With DFT-r2SCAN, we obtain for Cu3Au-type Pt₃Ti a volume of 15.1 Å³ per atom. Experiment gives it a volume of 14.80 Å³/atom (diffraction).

With PET-OMAD-S (machine-learned potential), we obtain for C6 Nb1 Ta4 V1 (space group P3̄m1, #164) a volume of 10.6 Å³ per atom.

Calculations on Ba1 Br2 O4 (space group Ccce, #68) with r²SCAN+D3(BJ)-ATM yield a volume of 18.8 Å³ per atom.

With PET-OMAD-S (machine-learned potential), we obtain for silica (SiO₂) (space group C222₁, #20) a volume of 15.3 Å³ per atom. When it is measured, the volume is 15.08 Å³/atom (diffraction).

With MS0, we obtain for ScGaAl2N4 (space group P4mm) a volume of 9.5 Å³ per atom.

With DFT-PBEsol, we obtain for Al5 Ni1 Y1 (space group P4/mmm, #123) a volume of 17.0 Å³ per atom.

With DFT-HSE06, we obtain for As1 Nb4 P3 (space group C2, #5) (+0.75% biaxial strain in the (001) plane) a volume of 16.2 Å³ per atom.

Calculations on Cs2 I6 Po1 (space group I4/m, #87) with DFT-r2SCAN yield a volume of 48.1 Å³ per atom. Measurements on Cs2 I6 Po1 (Fm-3m) find a volume of 45.52 Å³/atom (diffraction).

With DFT-HSE06, we obtain for Mo1 Nb2 Ru9 (space group P3̄m1, #164) a volume of 14.1 Å³ per atom.

Calculations on Al1 As3 In4 N2 (space group R3m, #160) with HISS yield a volume of 21.2 Å³ per atom.

Calculations on As1 Rh1 Ti1 (space group F4̄3m, #216) (+1% uniaxial strain along [111]) with DFT-HSE06 yield a volume of 16.5 Å³ per atom. Measurements on unstrained As1 Rh1 Ti1 (Pnma) find a volume of 14.88 Å³/atom (diffraction).

Calculations on Al1 Ge2 Mg1 Y1 (space group P3m1, #156) with DFT-PBEsol yield a volume of 21.3 Å³ per atom.

With DFT-PBEsol, we obtain for Cd1 Mg1 S1 Se1 (space group Pm, #6) a volume of 25.3 Å³ per atom.

With MACE-MPA-0 (machine-learned potential), we obtain for In2 Ir1 Mg4 Ni1 (space group P6̄m2, #187) a volume of 19.4 Å³ per atom.

Calculations on Cd1 F6 Sc1 Tl1 (space group P312, #149) with PET-MAD-S 1.6 (machine-learned potential) yield a volume of 18.8 Å³ per atom.

Calculations on Ca4Pt2FeNiN2 (space group I4/mmm) with MACE-MPA-0 (machine-learned potential) yield a volume of 17.6 Å³ per atom.

With DFT-PBEsol, we obtain for Hg3 Mg5 S8 (space group P3m1, #156) a volume of 23.6 Å³ per atom.

Calculations on As1 Hg1 Sb1 Sn1 (space group R3m, #160) with PET-OMat-S (machine-learned potential) yield a volume of 33.2 Å³ per atom.

With DFT-HSE06, we obtain for Al1 B1 Li2 Se4 (space group I4̄, #82) a volume of 20.5 Å³ per atom.

Calculations on Ir1 Li1 Sb1 Sc1 (space group F4̄3m, #216) with DFT-PBEsol yield a volume of 16.2 Å³ per atom.

With r²SCAN+rVV10, we obtain for CuNi4AlP (space group P4/mmm) a volume of 11.3 Å³ per atom.

With DFT-r2SCAN, we obtain for S4 Sb1 Sc4 (space group I4/m, #87) a volume of 21.3 Å³ per atom.

Calculations on Mg1 Zn5 (space group R32, #155) with DFT-r2SCAN yield a volume of 15.2 Å³ per atom.

With DFT-r2SCAN, we obtain for Nb1 Ni5 (space group F4̄3m, #216) (at 6 GPa) a volume of 11.3 Å³ per atom.